When Hf3SiO8 [P2/m] is calculated with DFT (PBEsol), the a-axis length is 4.649 Å, the cell length b is 3.117 Å, the length of lattice vector c is 9.368 Å, the ρ is 8.461 g/cm³, the mean NN distance is 1.949 Å and the lattice angle β of the conventional cell is 91.45 °.
When MgBrI [P3m1] is calculated with PBE+D3(BJ), the a-axis length is 3.982 Å, the length of lattice vector c is 6.529 Å, the ρ is 4.280 g/cm³, the mean NN distance is 2.770 Å, the shortest center-to-vertex distance in the I coordination polyhedron is 2.878 Å and the longest I bond length in the first coordination shell is 2.878 Å.
We ran PBE+U on Rb2KMnO3 [C2/m] and found that its a-axis length is 7.391 Å, its cell length b is 11.49 Å, its length of lattice vector c is 6.861 Å and its lattice angle β of the conventional cell is 101.6 °.
We ran DFT (PBEsol) on trigonal Ag₃Li₃PAs [P3m1] (at 10 gigapascals) and found that its a-axis length is 4.214 Å, its length of lattice vector c is 7.448 Å, its ρ is 6.527 g/cm³, its mean NN distance is 2.422 Å, its shortest center-to-vertex distance in the Li coordination polyhedron is 2.365 Å and its longest Li bond length in the first coordination shell is 2.804 Å.
When orthorhombic Bi₂In₂YK [Pmm2] (at 3 gigapascals) is calculated with DFT (PBE), the a-axis length is 3.364 Å, the cell length b is 5.026 Å, the length of lattice vector c is 10.35 Å, the ρ is 7.356 g/cm³, the mean NN distance is 3.147 Å and the first-shell ⟨d⟩ at the Bi site is 3.258 Å.
We ran DFT (PBEsol) on a freestanding sheet of VMoS₄ (+1% in-plane uniaxial strain perpendicular to the shortest lattice vector) and found that its a-axis length is 3.131 Å, its cell length b is 5.505 Å, its mean NN distance is 2.352 Å, its thickness d from the bottommost to the topmost atom is 3.046 Å, its shortest center-to-vertex distance in the Mo coordination polyhedron is 2.385 Å and its longest Mo bond length in the first coordination shell is 2.388 Å.
We ran r2SCAN meta-GGA on orthorhombic Hf₂FeKO₆ [Amm2] (remark: not the ground state) and found that its a-axis length is 8.109 Å, its cell length b is 5.661 Å, its length of lattice vector c is 6.009 Å, its ρ is 6.597 g/cm³ and its mean NN distance is 2.065 Å.
We ran DFT (PBEsol) on orthorhombic SnGeSeTe [Pmm2] (ε_biax = +1.5% in the (001) plane) and found that its a-axis length is 4.215 Å, its cell length b is 5.999 Å, its length of lattice vector c is 4.405 Å, its ρ is 5.932 g/cm³, its mean NN distance is 2.837 Å and its shortest center-to-vertex distance in the Te coordination polyhedron is 2.997 Å.
We ran DFT (PBEsol) on orthorhombic Al₃Pd₅ [Pbam] and found that its a-axis length is 5.358 Å, its cell length b is 10.50 Å, its length of lattice vector c is 4.015 Å, its ρ is 9.016 g/cm³, its mean NN distance is 2.546 Å and its shortest center-to-vertex distance in the Pd coordination polyhedron is 2.506 Å. When it is measured, a = 5.35, b = 10.41, c = 4.03 Å (diffraction, on the paper's own axes) and the density is 9.073 g/cm³ (X-ray).
We ran r2SCAN meta-GGA on tetragonal GaIn₅Sb₆ [P4̄m2] and found that its a-axis length is 4.597 Å, its length of lattice vector c is 19.43 Å, its ρ is 5.557 g/cm³ and its mean NN distance is 2.802 Å.
We ran r2SCAN meta-GGA on orthorhombic Mg₂Cd₂S₃Te [Pmmm] (at 4 gigapascals) and found that its a-axis length is 3.839 Å, its cell length b is 5.474 Å, its length of lattice vector c is 7.716 Å, its ρ is 5.091 g/cm³, its mean NN distance is 2.661 Å and its shortest center-to-vertex distance in the Cd coordination polyhedron is 2.599 Å.
We ran r2SCAN meta-GGA on rhombohedral Li₅F₃Cl₂ [R3̄m] (at 3 gigapascals) and found that its a-axis length is 3.146 Å, its length of lattice vector c is 37.47 Å, its ρ is 2.522 g/cm³, its mean NN distance is 2.158 Å, its shortest center-to-vertex distance in the Cl coordination polyhedron is 2.372 Å and its longest Cl bond length in the first coordination shell is 2.372 Å.
We ran DFT (PBE) on rhombohedral Nb₂CSi [R3̄m] (at 15 gigapascals) and found that its a-axis length is 3.113 Å, its length of lattice vector c is 19.03 Å, its ρ is 7.049 g/cm³, its mean NN distance is 2.284 Å, its shortest center-to-vertex distance in the Si coordination polyhedron is 2.679 Å and its longest Si bond length in the first coordination shell is 2.679 Å.
We ran DFT (PBE) on tetragonal NiLa₂S₄ [I4/mmm] (-3% uniaxial strain parallel to [001]) and found that its a-axis length is 4.732 Å, its length of lattice vector c is 14.28 Å, its ρ is 4.825 g/cm³, its mean NN distance is 2.623 Å, its shortest center-to-vertex distance in the Ni coordination polyhedron is 2.366 Å and its longest Ni bond length in the first coordination shell is 2.366 Å.
When monoclinic TiHfO₄ [Pc] (-1.5% uniaxial strain parallel to [001]) is calculated with r2SCAN meta-GGA, the a-axis length is 4.860 Å, the cell length b is 5.339 Å, the length of lattice vector c is 4.920 Å, the ρ is 7.578 g/cm³, the mean NN distance is 1.918 Å and the shortest center-to-vertex distance in the Hf coordination polyhedron is 2.040 Å. Measurements on unstrained TiHfO4 (Pbcn) find a density of 7.21 g/cm³.
We ran DFT (PBEsol) on anti-CdI2-type Ti₂O and found that its a-axis length is 2.953 Å, its length of lattice vector c is 4.728 Å, its ρ is 5.196 g/cm³, its mean NN distance is 2.111 Å, its shortest center-to-vertex distance in the Ti coordination polyhedron is 2.111 Å and its longest Ti bond length in the first coordination shell is 2.111 Å. In the lab, it shows a = 2.959, c = 4.845 Å (hexagonal) and a density of 5 g/cm³ (hexagonal, X-ray density).